DFT results

r2SCAN gives a neutral Hf vacancy (next to 4 P and 4 Si) in Hf2Si2PI in P4mm (24-atom cell) a DOS near E_F (about ±0.4 eV) of 0.374 states/eV per atom.
PBEsol gives ordered AgIn0.5Al0.5Se2(100) in I-4 (9.0 Å thick layer) an electron affinity χ of 5.1 eV.
LDA gives HfSnO4(110) in I4_1md (7.3 Å thick layer) (remark: doubtful: it includes the strain energy of another functional's geometry) an E_surf of 1.6 J m⁻².
PBE+D3(BJ) gives a two-dimensional (2D) nanosheet of SnMg2Br6 in C2/m (1 layer thick) an ionization energy of 6.3 eV.
PBEsol predicts that ordered Ge0.5Si0.5O2(100) in Pmn2_1 (7.0 Å thick layer) has an ionization energy of 6.9 eV.
r2SCAN+rVV10 predicts that CuAu-type BiNa(101) (8.5 Å thick layer) has a DOS near E_F (about ±0.2 eV) of 0.356 states/eV per atom.
As measured, GaSe (P-6m2) has a work function of 5.2 eV (ultraviolet photoemission in ultrahigh vacuum). MS2 predicts that GaSe(10-10) in P6_3/mmc (13.1 Å thick layer) has a work function Φ of 4.9 eV.
PBEsol predicts that ordered Ge1.5Si1.5N4 in C2 has an a of 9.367 Å, a unit-cell parameter b of 6.639 Å, a lattice parameter c of 6.577 Å, a crystal density of 4.711 g/cc, an average distance from each atom to its closest neighbor of 1.763 Å and a β (conventional cell) of 134.5 °.
PBE+D3(BJ) gives 4H-PbI2 a harmonic average of the effective mass of holes over crystal directions of 0.722 m0.
PBEsol gives a sheet of ZrSSe (remark: doubtful) an electron affinity χ of 5.2 eV.
In the lab, TiSrO3 (I4/mcm) shows a = 5.507, c = 7.796 Å (50 K). PBEsol gives tetragonal TiSrO3 an a of 5.491 Å and a lattice parameter c of 7.810 Å.
As measured, Bi2Se3 (tetradymite-type layered, R-3m) has an optical gap of 0.63 eV (few layers, film, 3 layers, optical absorption). LDA predicts that a two-dimensional (2D) nanosheet of orthorhombic Bi2Se3 (thickness of 2 layers) has a computed electronic band gap of 0.9 eV.
As measured, Ag (Fm-3m) has a volume of 17.05 Å³/atom (293 K, diffraction). PBEsol gives fcc Ag a mean atomic volume of 17 A^3/atom.
SevenNet-l3i5+D3(BJ) (machine-learned potential) predicts that ordered In0.5Ga0.5S0.25Se0.75 in P3m1 has a heat of formation of -0.5 eV per atom.
PBEsol predicts that a (001) film of CdIn2 (about 8 Å thick ({111} on the underlying cubic axes)) has a computed electronic band gap of 0.0 eV.
rev-vdW-DF2 gives Ag2Cr3Se5STe in P31m (remark: doubtful: it includes the strain energy of another functional's geometry) an energy of mixing ΔE_mix (reference states: Ag2Cr3S6Te and Ag2Cr3Se6Te, both in space group P-62m) of -1.048 meV atom⁻¹.
PBEsol gives zinc-blende Sn0.5Ge0.5(110) (10.8 Å thick hydrogen-passivated film) an ionization energy of 4.4 eV.
r2SCAN gives RuC2 in Pmmn an a of 2.539 Å, a unit-cell parameter b of 4.268 Å and a lattice parameter c of 5.328 Å.
In experiments on MgSiN2 (Pna21), the band gap is 5.6 eV (wurtzite-type superstructure, orthorhombic, powder, X-ray absorption and emission spectroscopy). PBEsol predicts that orthorhombic MgSiN2 in Pna21 has a computed electronic band gap of 4.1 eV.
SevenNet-l3i5 (machine-learned potential) gives a substitutional B impurity at the C site in CO2 in P3_121 (1 in every 9 substituted) a substitutional energy of -4.1 eV.
PBEsol gives Zn6Se3TeS2 in P2 an effective mass of electrons of 0.09 m0.
BLYP predicts that a substitutional Co impurity at the Ni site (next to 2 Ag and 10 Ni) in AgNi7 in Fm-3m (x_Co = 3.57%) has a DOS near E_F (about ±0.4 eV) of 1.466 states/eV per atom, a spin polarization ratio near the Fermi energy of -61.71 % and a highest spin magnetic moment among all atomic sites of 1.742 μ_B.
PBE gives Sn4As3(10-11) in R-3m (7.0 Å thick layer) a work function Φ of 4.3 eV.
PBEsol predicts that a substitutional Ge impurity at the Sb site in breithauptite (NiSb) in P6_3/mmc (1 in every 16 substituted) has a substitutional energy of 0.1 eV.
PBE predicts that D019 SnTi3(0001) (7.0 Å thick layer) has a DOS near E_F (about ±0.2 eV) of 2.010 states/eV per atom.
SevenNet-l3i5 (machine-learned potential) gives a substitutional In impurity at the Ru site in 4H-RuBaO3 in P6_3/mmc (1 in every 8 substituted) a substitutional energy of -1.0 eV.
PBE gives HfZrO4 in Cmmm an a of 6.909 Å, a unit-cell parameter b of 6.920 Å and a lattice parameter c of 3.252 Å.
r2SCAN+rVV10 gives Bi4Sb4S6Te5Se in Pm a harmonic average of the effective mass of holes over crystal directions of 1.600 m0.
MACE-MPA-0 (machine-learned potential) predicts that AlRuTi2 in P4/mmm (remark: without LO-TO splitting) has a highest-frequency Γ mode without LO–TO splitting of 299 cm-1.
PBE+D3(BJ) predicts that SnWS3Se in P3m1 (under -1% of biaxial strain in the (0001) plane) has an a of 3.362 Å and a lattice parameter c of 12.12 Å.
MACE-MPA-0 (machine-learned potential) gives a neutral Al-on-Sc antisite defect in ordered Sc0.5Al0.5N in R-3m (28-atom simulation cell, with respect to the elemental phases) an E_f of 1.6 eV.
r2SCAN predicts that AgLiI2O6 in P3 has an effective mass of electrons of 1.14 m0.